AgMoO₂(AsO₄) in Pnma, orthorhombic | DFT-r2SCAN | V/N: 13.2 Å3/atom
Hf₃Nb₂Ge₃C in P6₃/mcm, hexagonal | r²SCAN+rVV10 | V/N: 16.0 Å3/atom
Th₂Zn₁₇ in R3̄m, rhombohedral | DFT-r2SCAN | V/N: 15.9 Å3/atom [experiment: volume 16.35 Å³/atom (diffraction)]
Li₃NbO₄ in Pmn2₁, orthorhombic | DFT-PBEsol | V/N: 11.1 Å3/atom [experiment: Li3NbO4 (C2/m): volume 9.48 Å³/atom (300 K, diffraction)]
Rb₂IrInH₆ in Fm3̄m, cubic | r²SCAN+rVV10 | V/N: 14.5 Å3/atom
MgB₈O₆ in R3̄m, rhombohedral | DFT-r2SCAN | V/N: 9.1 Å3/atom
PbZn₂S₂ in P3m1, trigonal | DFT-PBEsol | V/N: 22.3 Å3/atom
Ca₂Sb in I4/mmm, tetragonal | r²SCAN+rVV10 | V/N: 31.2 Å3/atom [experiment: Ca2Sb (I4mm): volume 30.04 Å³/atom (diffraction)]